Computed values

Crystal	Symmetry	Case	experiment	Functional	Remark	Result
NiPS	P21/c	(110) surface, 7.7 Å film	-	r²SCAN+rVV10	-	calculated band gap 0.00 eV
AuGeAs₂	I4̄2d, tetragonal	-	-	HISS	-	density of states within about 0.4 eV of the Fermi level 0.349 states/eV per atom
Ti₃Co₅Al₂(110) surface	P4/mmm, tetragonal	8.2-Å-thick slab	-	PBEsol	-	surface energy 2.01 J/m2
Li₂Ag₂TiS₄	I4̄2m, tetragonal	Ti-site Sb, substituted fraction x = 1/4	-	r²SCAN+D3(BJ)-ATM	-	net spin moment of the cell 1 μB; largest spin moment on one atom 0.147 μB
chromium gallium carbide MAX phase	P6₃/mmc, hexagonal	Cr-site Re, substituted fraction x = 1/16	-	HSE06	doubtful: it includes the strain energy of another functional's geometry	substitution energy -8.75 eV
Ta3AsP2	P-6m2	(11-20) surface, 9.9 Å film	-	r2SCAN	-	mean distance to the nearest neighbour 2.503 Å; distance between the film's outermost nuclei 9.096 Å; shortest distance between two atoms 2.444 Å
Rh₂NiSn(110) surface	Fm3̄m, cubic	4.3-Å-thick slab	-	PBEsol	-	density of states within about 0.2 eV of the Fermi level 1.334 states/eV per atom; spin polarisation near the Fermi level -44.58 %; largest spin moment on one atom 0.834 μB
K2O6IBr	R3m	-	-	PBEsol	-	elastic constant C33 26.30 GPa; elastic constant C44 16.34 GPa; highest zone-centre vibration of the computed cell 774.6 cm⁻¹; Poisson's ratio (Hill average) 0.225; longitudinal speed of sound in a polycrystal 3.372 km/s; transverse speed of sound in a polycrystal 2.008 km/s
Ba2Au2Sn	Immm	(010) surface, 9.6 Å film	-	r2SCAN	-	work function 3.26 eV
MgHfPtPd	F4̄3m, cubic	-	-	r2SCAN	-	formation energy -0.92 eV/atom
Pt2CuZn	I4/mmm	(100) surface, 7.9 Å film	-	HSE06	-	work function 4.90 eV
W₂O₃Br₄	C2/m, monoclinic	-	-	rev-vdW-DF2	-	volume 23.0 Å³/atom
Cd₃ZnSn₂O₈	Pm, monoclinic	neutral Sn vacancy (site 2 of 2), 28-atom supercell, elemental reference states	-	r²SCAN+D3(BJ)	doubtful: it includes the strain energy of another functional's geometry	formation energy 11.61 eV
BaCuSnSb	P2₁/m, monoclinic	neutral Cu self-interstitial, 32-atom supercell, elemental reference states	-	r2SCAN	-	formation energy 1.01 eV
Sn₃Si₂	Cm, monoclinic	Si-site Al (next to 1 Si and 3 Sn), substituted fraction x = 1/12	-	r2SCAN	-	density of states within about 0.4 eV of the Fermi level 0.138 states/eV per atom
MgAuIn(110) surface	F4̄3m, cubic	6.8-Å-thick slab	-	PBEsol	-	density of states within about 0.2 eV of the Fermi level 0.552 states/eV per atom
trirutile nickel tantalate	-	Ni-site Cu, substituted fraction x = 1/4	-	PBEsol	-	net spin moment of the cell 7 μB; largest spin moment on one atom 1.565 μB
ScMnFe₂C	P4/mmm, tetragonal	C-site B, substituted fraction x = 1/8	-	PBEsol	-	lattice constant a 3.817 Å; lattice constant c 3.801 Å; mean distance from the doped site to its 6 nearest neighbours 1.953 Å; change in volume per atom 0.717 %
Ti₄VPd₃(110) surface	P4/mmm, tetragonal	10.2-Å-thick slab	-	r2SCAN	doubtful	surface energy 1.76 J/m2
La₆CN₂(001) surface	P1̄, triclinic	8.3-Å-thick slab	-	LDA	doubtful: it includes the strain energy of another functional's geometry	surface energy 0.82 J/m2
Zr₃Au₂Al	Fd3̄m, cubic	Zr-site Mo, substituted fraction x = 1/12	-	PBEsol	-	substitution energy 1.35 eV
Ga₂Ge₂O₇(010) surface	C2/m, monoclinic	8.5-Å-thick slab	-	r2SCAN	-	electron affinity 4.82 eV
AgF	P63/mmc	(10-10) surface, 7.9 Å film	-	r2SCAN	-	ionization potential 5.33 eV
MgPbS₂(100) surface	C2/m, monoclinic	5.6-Å-thick slab	-	mBEEF	doubtful: it includes the strain energy of another functional's geometry	surface energy 0.11 J/m2
Hg₂Zn₃S₅	Cm, monoclinic	Zn-site Ga (site 3 of 3), substituted fraction x = 1/9	-	HSE06	-	calculated widest gap near the Fermi level 1.537 eV; calculated gap between filled and empty levels 0.000 eV
BaRuZnP(100) surface	P4/nmm, tetragonal	7.9-Å-thick slab	-	r²SCAN+SOC	doubtful: it includes the strain energy of another functional's geometry	surface energy 0.79 J/m2
BaCaRh2Ge2	P4mm	neutral Rh vacancy, 24-atom cell	-	r²SCAN+SOC	-	density of states within about 0.4 eV of the Fermi level 0.551 states/eV per atom
Sr4BiBr5	C2/m	neutral Br vacancy (site 2 of 3), 30-atom cell	-	PBEsol	-	net spin moment of the cell 1 μB; largest spin moment on one atom 0.036 μB
Pd₅Ag₄	I4/mmm, tetragonal	neutral antisite Ag on the Pd sublattice (next to 6 Ag and 6 Pd), 27-atom simulation cell, Ag-rich chemical potentials	-	r²SCAN+rVV10	-	formation energy -0.16 eV
Mo₂Se₃Te	Imm2, orthorhombic	Mo-site Bi (site 2 of 3), 25% Bi doping	-	rev-vdW-DF2	doubtful	net spin moment of the cell 0.315 μB; largest spin moment on one atom 0.186 μB
V₂W₂B₃C	Cm, monoclinic	-	-	PET-OMAD-S (machine-learned potential)	-	bulk modulus 309 GPa
KTaO3	Pm-3m	Sr substituting for K, 1 in 8	undoped KTaO3 (Pm-3m): band gap = 3.6 eV (powder, diffuse reflectance absorption spectroscopy)	TASK	-	calculated widest gap near the Fermi level 3.320 eV; calculated gap between filled and empty levels 0.000 eV